Calculated properties

We ran HSE06 on HfZrRuCo (F-43m) and found that its net magnetization is 0.3 μB/atom.
When Li2NiPbO4 (P2/m) is calculated with r²SCAN, the ρ_calc is 6.889 g/cm^3, the mean distance to the closest neighbouring atom is 2.122 Å, the lattice parameter a is 5.213 Å, the lattice constant b is 3.163 Å, the cell parameter along the c axis is 5.299 Å and the conventional unit cell angle β is 108.5 degrees.
We ran MACE-MPA-0 (machine-learned potential) on Pb4ZnS4Te (I4/m) and found that its softest optical mode frequency at q = 0 (negative if unstable) is -63.52 1/cm.
We ran r²SCAN on ScAgOSe (P4/nmm) and found that its electron effective mass m* is 0.28 mₑ.
When BaPdPO6 (P312) is calculated with SevenNet-0 (machine-learned potential), the Hill shear modulus is 35.62 GPa, the aggregate Young's modulus Y (VRH) is 95.05 GPa, the elastic constant C11 is 181.4 GPa, the elastic constant C12 is 110.5 GPa, the elastic constant C13 is 51.64 GPa and the elastic constant C33 is 116.7 GPa.
When Mg2GeO4 (P-3m1) is calculated with rigid-ion Morse (force field), the Hill shear modulus is 47.98 GPa, the aggregate Young's modulus Y (VRH) is 125.4 GPa, the elastic constant C11 is 146.3 GPa, the elastic constant C12 is 79.89 GPa, the elastic constant C13 is 62.09 GPa and the elastic constant C33 is 308.1 GPa. When Mg2GeO4 (spinel, Fd-3m) is measured, the shear modulus is 110 GPa (single crystal, 298 K).
We ran SOGGA11 on Al4P3Bi (I-42m) (on the lattice of Ga4P3Bi) and found that its calculated Eg is 0.4 eV.
When CaTiN2O8 (P-3) is calculated with MACE-MPA-0 (machine-learned potential), the elastic constant C44 is 19.73 GPa, the ν_VRH is 0.314, the isotropic aggregate VP is 5.976 km s⁻¹, the transverse acoustic velocity vT in polycrystalline form is 3.111 km s⁻¹ and the θD^el is 470.6 K.
We ran WC on Ti2FeIr2PdZn2 (P-4m2) and found that its density of states within about 0.2 eV of the Fermi energy is 0.195 states/eV per atom.
When C2H4N4 (Cc) is calculated with TPSSh, the calculated Eg is 6.2 eV.
We ran r²SCAN on Ta3RhFe2Al3 (P-62m) and found that its ρ_calc is 10.62 g/cm^3, its mean distance to the closest neighbouring atom is 2.550 Å, its lattice parameter a is 7.035 Å, its cell parameter along the c axis is 3.058 Å and its mean bond length between the Ta site and its 11 nearest neighbours is 2.777 Å.
When α-TeO2 (P41212) (+1% biaxial strain in the (001) plane) is calculated with SCAN+rVV10, the hole effective mass mh* harmonically averaged over directions is 3.197 mₑ, the median photon energy hν for optical transitions is 6.226 eV, the E_strain is 0.638 meV per atom and the mean in-plane stress (negative in compression) is 1.045 GPa.
When AgBiS2 (R-3m) is calculated with PBEsol, the mean atomic volume is 21 Å3/atom. As measured, AgBiS2 (P-3m1) has a volume of 22.79 Å³/atom (diffraction).
When CuAsTe3 (Cmc21) is calculated with r²SCAN, the formation energy from the elements is 0.0 eV/atom.
When RbMg4Sb3 (P4/mmm) (-1% uniaxial strain along [001]) is calculated with r²SCAN, the hole effective mass mh* harmonically averaged over directions is 0.557 mₑ, the E_strain is 0.325 meV per atom and the uniaxial normal stress (compression negative) is -0.334 GPa.
When Y2MnZrS6 (R3) (spins up-up-down) is calculated with LDA, the net magnetization is 0.2 μB/atom.
When MoPt (Pmma) (-1% uniaxial strain along [100]) is calculated with PET-MAD-S 1.6 (machine-learned potential), the E_strain is 2.194 meV per atom and the uniaxial normal stress (compression negative) is -4.675 GPa.
When VAu2 (Cmcm) (+3.6% biaxial strain in the (010) plane, other dimensions held) is calculated with r²SCAN (remark: doubtful: the result may have an error that comes from the set-up or the analysis), the highest spin moment of any atom is 2.420 μB.
When ordered Sn0.5Ge0.5Te (R-3m) is calculated with PET-OMAD-S (machine-learned potential), the mean atomic volume is 28 Å3/atom.
We ran PBEsol+D3(BJ) on AsS3F (Pc) (remark: doubtful: it includes the strain energy of another functional's geometry) and found that its formation energy from the elements is -0.4 eV/atom.
We ran vdW-DF-cx on LiO3 (Imm2) (+1.2% shear strain between [010] and [100]) and found that its calculated Eg is 0.0 eV.
We ran PBEsol on alpha-Ta2C (P-3m1) and found that its mean atomic volume is 14 Å3/atom. As measured, it has a volume of 13.77 Å³/atom (293 K, diffraction).
When AlN (+1.12% shear strain between [11-20] and [1-100]) is calculated with MEAM (force field), the E_strain is 0.256 meV per atom and the shear stress component is 0.702 GPa.
We ran LDA on IrRhCoCu (P3m1) and found that its mean atomic volume is 12 Å3/atom.
We ran r²SCAN on LaRu12 (I4/mmm) (on the lattice of LaFe12) and found that its mean distance to the closest neighbouring atom is 2.479 Å and its mean first-shell distance ⟨R⟩ for the Ru site is 2.622 Å.
We ran LDA on CSe2 (Pa-3) (at 1.5 GPa) and found that its electron effective mass m* is 1.49 mₑ.
We ran RPA@r²SCAN on Mg2YBiO6 (R3) and found that its formation energy from the elements is -2.5 eV/atom.
When VWS3Se (P3m1) (at 8 GPa) is calculated with rVV10, the density of states within about 0.4 eV of the Fermi energy is 0.312 states/eV per atom, the spin polarization near the Fermi level is -26.01 % and the highest spin moment of any atom is 0.685 μB.
When BaAl2Ti2O8 (P-3) is calculated with rigid-ion Morse (force field) (remark: without LO-TO splitting), the highest Γ-point phonon frequency is 913 1/cm.
We ran r²SCAN on BaRh2Sn (Pmmn) and found that its formation energy from the elements is -0.5 eV/atom.
We ran PBEsol+D3(BJ) on BaSe (P6_3mc) and found that its calculated Eg is 2.2 eV. As measured, BaSe (Fm-3m) has a band gap of 3.7 eV.
We ran r²SCAN on rhombohedral Ni3C and found that its lattice parameter a is 4.557 Å, its cell parameter along the c axis is 12.84 Å, its ρ_calc is 8.116 g/cm^3, its mean distance to the closest neighbouring atom is 1.871 Å and its shortest Ni nearest-neighbor distance is 1.871 Å. Experimentally, it has a = 4.553, c = 12.92 Å (rhombohedral, hexagonal axes). Experimentally, Ni3C (trigonal, R-3c) has a density of 7.957 g/cm³.